[PBE+D3(BJ)] KCaCO3F [P-6m2]: atomic volume = 14.4 Å^3/atom [measured: volume = 14.32 Å³/atom (293 K, diffraction)]
[PBE] L12 TiZn3 [Pm-3m]: DOS near EF (about ±0.4 eV) = 0.734 states/eV per atom
[B3LYP] ordered In0.5Ga0.5P0.5Sb0.5 [R3m], Ga_In^{0}, under -0.75% of biaxial strain in the (0001) plane (on the ordered crystal's own axes), 28-atom cell: theoretical width of the largest electronic gap close to EF = 0.892 eV, theoretical HOMO-LUMO gap = 0.892 eV
[LDA] GaBi, (110) film, about 9 Å thick, with Sb for the outermost Bi: theoretical energy band gap = 0.24 eV
[optB88-vdW] Hf2NiCu [Amm2], (010) slab, 4.8 Å film: WF = 3.92 eV
[MACE-MPA-0 (machine-learned potential)] Sc3GaO6 [R3]: atomic volume = 11.5 Å^3/atom
[PBEsol] ordered Hg0.5Zn0.5S [P3m1]: theoretical lowest direct band-gap energy E_dir = 0.386 eV
[HSE06+D3(BJ)] 6H-cadmium(II) iodide [P-3m1], 2D sheet, 3 layers: theoretical energy band gap = 3.18 eV [measured: bulk CdI2 (phase not stated): band gap = 3.48 eV]
[MACE-MPA-0 (machine-learned potential)] YSc3In2N6 [Pmmm]: transverse wave speed cT in a polycrystalline solid = 4.448 km s⁻¹, Debye temperature from elastic constants = 631.1 K
[r²SCAN+D3(BJ)] HfSnSeS3 [C2/m]: alloy formation enthalpy from the P-3m1 parent compounds Sn2SeS3 and Hf2SeS3 = 48.71 meV atom⁻¹
[PBEsol] ordered TiSi0.5Ge0.5 [P2/m], Si_Ti^{0}, under +1.5% of biaxial strain in the (001) plane (on the ordered crystal's own axes), 24-atom cell: average outward displacement of the defect's nearest neighbors = 0.014 angstrom, displacement d_max of the most displaced host atom = 0.338 angstrom
[PBE+D3(BJ)] ordered HfSTe0.75Se0.25 [Cm]: formation energy from the elements = -1.30 eV atom⁻¹
[PBE] TaVO5 [P21/m]: theoretical lowest direct band-gap energy E_dir = 1.822 eV
[optB88-vdW] ordered Hf0.5Ti0.5O2 [C2/m], (001) slab, 13.0 Å film: VBM depth below vacuum = 8.38 eV
[LDA+U] CdMnCl4 [C2/m], 2D sheet, 2 layers: theoretical energy band gap = 2.88 eV
[SevenNet-0 (machine-learned potential)] K2La2Zr3SnO12 [I4mm] (remark: doubtful: the cell and its end members may not have kept one structure): alloy formation enthalpy from the P4/mmm parent compounds KLaSn2O6 and KLaZr2O6 = -14.89 meV atom⁻¹
[PBE] SnGe4Si [P3m1], (11-20) surface, 4.1 Å film, hydrogen-capped: VBM depth below vacuum = 4.97 eV
[PBEsol] Ge3SnSi2N8 [Pm]: crystal density = 4.799 g cm⁻³, mean NN distance = 1.806 angstrom, cell parameter a = 8.072 angstrom, b lattice parameter = 3.086 angstrom, cell length c = 8.072 angstrom, angle β between the conventional lattice vectors a and c = 119.7 °
[WC] HfTa2Ge2Si4 [C222], (001) slab, 6.7 Å film (remark: doubtful: it includes the strain energy of another functional's geometry): E_surf = 2.67 J m-2
[r²SCAN] ordered Ge0.5Si2.5N4 [Pm], Ga_Si (site 4 of 5), 10% Ga (remark: doubtful: the moment doesn't fit the electron count, so bands are partly filled on this k-mesh): theoretical width of the largest electronic gap close to EF = 4.410 eV, theoretical HOMO-LUMO gap = 0.000 eV
[EAM (force field)] ordered Zr0.25Ti0.75 [P63/mmc], (0001) slab, 9.4 Å film: E_surf = 1.37 J m-2
[PBEsol] TiNbAl6 [C2/m], Ga substituting for Al (next to 8 Al, 1 Nb and 3 Ti), 1 in 18: DOS near EF (about ±0.4 eV) = 0.319 states/eV per atom
[r²SCAN] MgTiB4 [P6/mmm], C_B, 25% C: DOS near EF (about ±0.4 eV) = 0.241 states/eV per atom
[r²SCAN] alpha-cesium perrhenate [I41/amd], (001) slab, 14.7 Å film: E_surf = 0.15 J m-2
[PBE] Cd2SeSO8 [Pm], v_O^{0} (site 2 of 6), 24-atom cell: average outward displacement of the defect's nearest neighbors = -0.237 angstrom, displacement d_max of the most displaced host atom = 0.445 angstrom
[PET-OMAD-S (machine-learned potential)] Sn3Ge2Pb [Imm2]: atomic volume = 31.5 Å^3/atom
[PBEsol] GeSiCSn [R3m], (11-20) slab, 9.4 Å film: DOS near EF (about ±0.2 eV) = 0.330 states/eV per atom
[PET-OMat-S (machine-learned potential)] ordered SnSi1.5Ge1.5C [Cm]: Debye temperature from elastic constants = 399.0 K
[PBE] ordered Ti0.5Zr0.5N [P4/mmm], H_i^{0}, 32-atom cell: displacement d_max of the most displaced host atom = 0.197 angstrom
[PBE] HfSSe [C2/m] (remark: doubtful: it includes the strain energy of another functional's geometry): formation energy from the elements = -1.51 eV atom⁻¹
[PBEsol] Ba2ZrPbO6 [Fm-3m]: electron band mass = 0.37 mₑ
[r²SCAN+rVV10] HfTiN [Cmmm]: DOS near EF (about ±0.4 eV) = 0.442 states/eV per atom